{"compound": "HZO", "space_group": "Pc", "system": "+1.6% biaxial strain in the (001) plane", "method": "HSE06@PBE", "calculated lowest direct band-gap energy E_dir [eV]": 6.098}
{"compound": "HfSn3S8", "space_group": "C2/m", "system": "+1% biaxial strain in the (100) plane", "method": "TPSS", "calculated lowest direct band-gap energy E_dir [eV]": 1.040}
{"compound": "V2O5", "system": "sheet, +1.5% uniaxial strain along a shortest lattice vector", "method": "r2SCAN meta-GGA", "calculated lowest direct band-gap energy E_dir [eV]": 2.738}
{"compound": "SnSi9", "space_group": "R3m", "method": "r2SCAN meta-GGA", "remark": "doubtful: the gap is so narrow that the bands may be crossed or inverted", "calculated lowest direct band-gap energy E_dir [eV]": 0.747}
{"compound": "scandium tantalate", "space_group": "P-4m2", "method": "GW (G0W0@PBE)", "calculated lowest direct band-gap energy E_dir [eV]": 4.110}
{"compound": "h-boron nitride", "system": "-2.4% uniaxial strain along [0001]", "experimental value": "BN (hexagonal (layered), P63/mmc): smallest direct gap 6.42 eV (film, 300 K, photocurrent excitation spectroscopy)", "method": "non-SCC DFTB+LJ (tight binding)", "calculated lowest direct band-gap energy E_dir [eV]": 3.294}
{"compound": "wurtzite aluminum antimonide", "space_group": "P6_3mc", "experimental value": "AlSb (phase not stated): smallest direct gap 2.3 eV (0 K, at zone centre)", "method": "HSEsol", "calculated lowest direct band-gap energy E_dir [eV]": 1.593}
{"compound": "orthorhombic magnesium silicon nitride", "experimental value": "MgSiN2 (Pna21): smallest direct gap 6.35 eV (film, optical transmittance)", "method": "HSE06@PBE", "calculated lowest direct band-gap energy E_dir [eV]": 5.947}
{"compound": "CuBiO2", "space_group": "P3m1", "system": "at 4 GPa", "method": "PBE0", "calculated lowest direct band-gap energy E_dir [eV]": 2.863}
{"compound": "Al4P3As", "space_group": "Amm2", "system": "-1.2% uniaxial strain along [010]", "method": "DFT (PBEsol)", "calculated lowest direct band-gap energy E_dir [eV]": 1.328}
{"compound": "hexagonal lanthanum chloride", "space_group": "P6_3/m", "system": "-2.4% biaxial strain in the (0001) plane", "experimental value": "unstrained LaCl3 (P63/m): band gap 7.0 eV", "method": "GW (G0W0@PBE)", "calculated lowest direct band-gap energy E_dir [eV]": 7.195}
{"compound": "ZnSnBr6", "system": "2D form, +2% biaxial strain in its plane", "method": "PW91", "calculated lowest direct band-gap energy E_dir [eV]": 2.053}
{"compound": "cubic TiS2", "space_group": "Fd-3m", "method": "HSE06 hybrid DFT", "calculated lowest direct band-gap energy E_dir [eV]": 0.225}
{"compound": "MgCdIn4Se8", "space_group": "F-43m", "method": "DFT (PBE)", "calculated lowest direct band-gap energy E_dir [eV]": 0.382}
{"compound": "NaLiS2", "space_group": "P3m1", "system": "+1% biaxial strain in the (0001) plane", "method": "DFT (PBE)", "calculated lowest direct band-gap energy E_dir [eV]": 1.204}
{"compound": "Li8ZrO6", "space_group": "R-3", "method": "rSCAN", "calculated lowest direct band-gap energy E_dir [eV]": 5.666}
{"compound": "Si5Ge3", "space_group": "P-43m", "system": "-1.5% uniaxial strain along [110]", "method": "r²SCANh", "calculated lowest direct band-gap energy E_dir [eV]": 0.975}
{"compound": "phosphorus triiodide", "space_group": "R-3", "system": "at 4 GPa", "method": "DFT-LDA", "calculated lowest direct band-gap energy E_dir [eV]": 1.708}
{"compound": "rocksalt scandium nitride", "experimental value": "smallest direct gap 2.1 eV (rock-salt)", "method": "HSE06 hybrid DFT", "remark": "doubtful: the step to a band edge, which was taken from another method's bands, may not hold here", "calculated lowest direct band-gap energy E_dir [eV]": 2.026}
{"compound": "Na2TaNbO6", "space_group": "R3", "system": "+1% uniaxial strain along [0001], other dimensions held", "method": "HSE06@PBE", "calculated lowest direct band-gap energy E_dir [eV]": 4.588}
{"compound": "GeSi5", "space_group": "I-4m2", "system": "-1% biaxial strain in the (110) plane", "method": "GW (G0W0@PBE)", "calculated lowest direct band-gap energy E_dir [eV]": 0.993}
{"compound": "TiGeO4", "space_group": "Cmmm", "system": "on the lattice of SnGeO4", "method": "DFT (PBE)", "calculated lowest direct band-gap energy E_dir [eV]": 0.946}
{"compound": "Bi2TaNbO8", "space_group": "Pm", "system": "-3% uniaxial strain along [100]", "method": "revPBE", "calculated lowest direct band-gap energy E_dir [eV]": 2.483}
{"compound": "CdZnW2O8", "space_group": "P2", "system": "+1% uniaxial strain along [010]", "method": "HSE06@PBE", "calculated lowest direct band-gap energy E_dir [eV]": 4.761}